Simulation summary

Ag3Ca4Rh (space group R-3m) / DFT-LDA (remark: doubtful: it includes the strain energy of another functional's geometry) / energy of formation: -0.32 eV/atom
rhombohedral lanthanum gallium oxide (space group R-3c) / SCAN+rVV10 / volume: 11.7 Å³/atom; vs experiment: volume = 11.91 Å³/atom (diffraction)
LaHfAs2 (space group R-3m), (11-20) surface, 10.0 Å film / sX-LDA (remark: doubtful: it includes the strain energy of another functional's geometry) / surface energy: 1.38 J/m2
Ag2Pd3Sn (space group Cmmm), (010) facet, 12.3 Å thick film / HSE / work function: 4.28 eV
dithallium oxide (Tl2O) (space group R-3m), ultrathin sheet, thickness of 2 layers / rev-vdW-DF2 / cleavage energy: 0.30 J/m2
Nb10Si7 (space group P-31m), Ga substituting for Si (6-fold site), 1 in 14 / PET-MAD-S 1.6 (machine-learned potential) / substitution energy: 0.68 eV
S2SeTeZn4 (space group P-4m2), neutral sulfur vacancy (VS), simulation box of 32 atoms / HSE / calculated widest gap near the Fermi level: 2.111 eV / calculated gap between filled and empty levels: 2.111 eV
AlPd5Zn4 (space group P4/mmm) / GGA-PBEsol / density of states within about 0.2 eV of the Fermi level: 0.328 states/eV per atom
LuScMn2Fe2C4 (space group C2) / AM05 (remark: doubtful: it includes the strain energy of another functional's geometry) / energy of formation: -0.37 eV/atom
ZrSi3O8 (space group Cmmm), neutral O vacancy (next to 3 Si), 24-atom cell, from the pure elements / HSE (remark: doubtful: it includes the strain energy of another functional's geometry) / defect formation energy: 6.34 eV
CdNbO6V (space group Amm2) / WC (remark: doubtful: it includes the strain energy of another functional's geometry) / energy of mixing from CdV2O6 and CdNb2O6 in the Amm2 structure: -1.527 meV/atom
MgCdZn2O4 (space group I-4), neutral Zn-on-Cd antisite, 32-atom cell, from the pure elements / r2SCAN+rVV10 (remark: doubtful: it includes the strain energy of another functional's geometry) / defect formation energy: -0.76 eV
AuLa5Sn2 (space group Pbam) / GGA-PBEsol / density of states within about 0.4 eV of the Fermi level: 1.035 states/eV per atom
B-divanadium pentoxide (space group C2/c), rhodium on the vanadium site (Rh_V), site fraction 1/8 / r²SCAN / substitution energy: 6.95 eV
Ir5Ru4 (space group I4/mmm), neutral iridium vacancy (VIr) (next to 6 Ir and 6 Ru), simulation box of 27 atoms / HISS / density of states within about 0.4 eV of the Fermi level: 0.666 states/eV per atom
Cd2Mg2STe3 (space group Cm) / GGA-PBEsol (remark: without LO-TO splitting) / top optical phonon: 288 cm-1
Mn3NaO6 (space group C2/m), (010) facet, 8.4 Å thick film / GGA-PBEsol / net moment: 1.00 μB/atom
ScPt4Al3 (space group R-3m) / r²SCAN / energy of formation: -1.13 eV/atom
In2La2NiPt3 (space group P3m1), (11-20) facet, 6.9 Å thick film / HSE / calculated band gap: 0.00 eV
AlFe2Zn (space group I4/mmm) / GGA-PBEsol / density of states within about 0.4 eV of the Fermi level: 0.754 states/eV per atom / spin polarisation near the Fermi level: -57.92 % / largest spin moment on one atom: 2.099 μB
Cd2MgO3 (space group Cc), (010) facet, 15.6 Å thick film / DFT-LDA (remark: doubtful: it includes the strain energy of another functional's geometry) / surface energy: 1.18 J/m2
A15 Nb3Rh, lithium on the rhodium site (LiRh), site fraction 1/8 / rev-vdW-DF2 (remark: doubtful: it includes the strain energy of another functional's geometry) / substitution energy: 2.49 eV
Mo5Ta3 (space group Im-3m) / r²SCAN / bulk modulus: 249 GPa
BaGa (space group I4/mmm), (100) facet, 11.0 Å thick film / DFT-LDA / work function: 2.61 eV